We ran PBE+D2 on LiYS2O8 in No. 38 (at 15 GPa) and found that its calculated smallest direct gap is 5.736 eV.
We ran PET-MAD-S 1.6 (machine-learned potential) on D023 ZrAl3 in I4/mmm and found that its volume is 17 Å³ per atom. When it is measured, the volume is 17.34 Å³/atom (diffraction).
When a sheet of SnSTe is calculated with PBE, the density of states within about 0.2 eV of the Fermi level is 0.599 states/eV per atom.
When LiPO2 in No. 99 is calculated with rev-vdW-DF2, the hole mass (harmonic mean over directions) is 0.894 m_e.
We ran LDA on ordered Cd0.5Zn0.5O in No. 115 (+4.5% shear strain between [110] and [001]) (remark: without LO-TO splitting) and found that its top optical phonon is 517 cm⁻¹.
When KYS2 in R-3m is calculated with r²SCAN, the calculated band gap is 2.7 eV. In the lab, KYS2 (R-3m) shows a band gap of 4.01 eV (doped, band edge in photoluminescence excitation).
We ran LDA (VWN) on Pt3PbS4 in No. 47 and found that its density of states within about 0.2 eV of the Fermi level is 0.405 states/eV per atom.
When PtSeTe in No. 156 (-2.4% biaxial strain in the (10-10) plane) is calculated with optB88-vdW, the calculated band gap is 0.0 eV.
We ran vdW-DF-C09 on Al3B5N8 in No. 44 (remark: doubtful: it includes the strain energy of another functional's geometry) and found that its energy of formation is -1.1 eV per atom.
We ran PET-OMat-S (machine-learned potential) on TaCrAlC in P63mc and found that its elastic constant C44 is 124.5 GPa, its Poisson's ratio (Hill average) is 0.226, its longitudinal speed of sound in a polycrystal is 5.905 km/s, its transverse speed of sound in a polycrystal is 3.514 km/s and its elastic Debye temperature is 492.1 K.
We ran PBE+D3(BJ) on MoHfS4 in No. 12 and found that its mean distance from the Mo site to its 6 nearest neighbours is 2.442 Å.
When rutile TiO2 (+2.4% biaxial strain in the (110) plane, other dimensions held) is calculated with GFN1-xTB (tight binding), the calculated smallest direct gap is 1.456 eV. When unstrained TiO2 (rutile, P42/mnm) is measured, the smallest direct gap is 3.2 eV.
We ran r²SCAN on MgCdZnO3 in P3m1 (+1% biaxial strain in the (0001) plane, other dimensions held) and found that its lowest optical phonon at the zone centre (negative if imaginary) is 34.12 cm⁻¹.
When InBPSb in No. 25 is calculated with HSE06, the calculated band gap is 0.0 eV.
When W5Mo3 in P2 is calculated with SevenNet-0 (machine-learned potential), the shear modulus (Hill average) is 24.34 GPa, the Young's modulus (Hill average) is 71.05 GPa, the Poisson's ratio (Hill average) is 0.459, the longitudinal speed of sound in a polycrystal is 4.568 km/s, the transverse speed of sound in a polycrystal is 1.253 km/s and the elastic Debye temperature is 168.3 K.
When AlB5N5P in P3m1 (at 6 GPa) is calculated with GFN1-xTB (tight binding) (remark: doubtful: it relaxed to a cell whose proportions differ from the given one's by over 8%), the volume is 9 Å³ per atom.
We ran PBE on In2S3 in R-3c (+1.6% biaxial strain in the (0001) plane) and found that its volume is 23 Å³ per atom. When unstrained In2S3 (R-3c) is measured, the volume is 21.83 Å³/atom (diffraction).
When Si2CO6 in No. 5 (-1.5% biaxial strain in the (001) plane) is calculated with PET-OMat-S (machine-learned potential), the energy relative to the unstrained cell is 2.480 meV/atom and the mean in-plane stress, positive in tension is -2.485 GPa.
We ran PET-OMat-S (machine-learned potential) on NiCoMo2 in No. 123 and found that its energy of formation is 0.2 eV per atom.
When FeInO3 in No. 167 is calculated with SevenNet-0 (machine-learned potential), the volume is 12 Å³ per atom. Measurements on FeInO3 (P63/mmc) find a volume of 11.67 Å³/atom (296 K, diffraction).
When ordered Ga0.5In0.5Sb in No. 46 is calculated with PBE+D3, the volume is 33 Å³ per atom.
When Ni2CoFe in No. 164 is calculated with r²SCAN, the volume is 11 Å³ per atom.
We ran PBEsol on Cd3PbS4 in No. 160 and found that its lattice constant a is 4.158 Å, its lattice constant c is 43.15 Å, its density is 5.188 g/cm³ and its mean distance to the nearest neighbour is 2.559 Å.
When B2AlGaO6 in R-3 (at 15 GPa) is calculated with PET-OMat-S (machine-learned potential), the volume is 8 Å³ per atom.